Calculated properties

compound; symmetry; case; theory; remark; result; experiment
Zr₃SSe₅; No. 156; pressure: 2 GPa; TASK; -; calculated E_gap 0.8 eV; -
InLaAg₂; No. 225; -; r²SCAN; -; mean atomic volume 23 Å3/atom; volume = 22.90 Å³/atom (diffraction)
Cd₂SeTe; No. 122; pressure: 0.5 GPa; bond-order (force field); -; mean atomic volume 30 Å3/atom; -
La₃Pt₆CuAu₂; No. 12; -; HSE06; -; mean atomic volume 19 Å3/atom; -
half-Heusler HfIrSb; F-43m; -; GGA-PBEsol; doubtful; static relative permittivity 21; -
CdGaBiTe; R3m; -; PET-OMAD-S (machine-learned potential); "metallic, and in good metals electrons carry most of the heat; the lattice part leaves out scattering by electrons, so may be too high"; "lowest zone-center optical phonon frequency (negative if imaginary) 27.55 cm-1; κ_l,avg (300 K) 5.434 W/(m·K); κ_lat ⊥ c at room temperature 5.643 W/(m·K); κ_L,c(300 K) 5.017 W/(m·K); orientation-averaged phonon thermal conductivity at room temperature for isotopically pure material 5.496 W/(m·K)"; -
MnCu₈; No. 139; lattice parameters set to MnPt₈ values; rev-vdW-DF2; -; "near-Fermi-level density of states (DOS, window half-width ≈ 0.2 eV) 0.449 states/eV per atom; electron spin polarization in an energy window around E_F -25.86 %; largest single-site spin moment (m_max) 3.957 μB"; -
KInO₂; No. 194; biaxially strained by +2% in the (112̄0) plane; N12; without LO-TO splitting; top zone-centre optical mode 493 cm-1; -
Ir₂RhAl₃; No. 65; -; r²SCAN+rVV10; -; formation energy per atom -1.1 eV atom⁻¹; -
GdCuMnGe₂; No. 119; biaxially strained by -3.6% in the (100) plane; HISS; -; magnetic moment per atom 2.2 Bohr magnetons per atom; -
rock-salt TaC; Fm-3m; -; HSE12s; -; calculated E_gap 0.0 eV; -
TiSi₄C₅; No. 160; -; r²SCAN; -; hole effective mass (harmonic mean over directions) 0.706 m₀; -
Pb₄S₃Te; No. 38; -; GGA-PBEsol; -; mean atomic volume 28 Å3/atom; -
rubidium phosphide; No. 194; -; MACE-MPA-0 (machine-learned potential); -; formation energy per atom -0.2 eV atom⁻¹; -
Sc₂NbVO₇; No. 8; -; SOGGA; -; largest single-site spin moment (m_max) 1.520 μB; -
TiGeO4; Cmmm; -0.75% uniaxial strain along [001]; r²SCAN; -; "E(ε) − E(0) 0.817 meV atom⁻¹; uniaxial stress (tension positive) -3.310 GPa"; -
MoVC₂; No. 194; -; r²SCAN; -; near-Fermi-level density of states (DOS, window half-width ≈ 0.2 eV) 0.726 states/eV per atom; -
ScVB₄; No. 191; -; MS-B86bl; -; mean atomic volume 9 Å3/atom; -
Cd5SSeTe3; R3m; -; GGA-PBEsol; -; mean atomic volume 31 Å3/atom; -
Sn₂Hg₃Se₂Te₃; No. 160; -; r²SCAN; -; mean atomic volume 28 Å3/atom; -
NaKSeO4; I-4; -; HSE06+BSE; -; "ground-state direct-exciton binding energy 3.006 eV; excitation energy of the lowest-lying bright excitonic state 4.458 eV; n at 589 nm including e–h interaction 1.539"; -
CsLiTe; No. 187; -; LDA; -; electron effective mass m* 0.27 m₀; -
CsLiZrF₆; No. 149; -; PET-MAD-S 1.6 (machine-learned potential); without LO-TO splitting; top zone-centre optical mode 570 cm-1; -
barium yttrium oxide; No. 227; -; HSE06; -; electron effective mass m* 0.46 m₀; -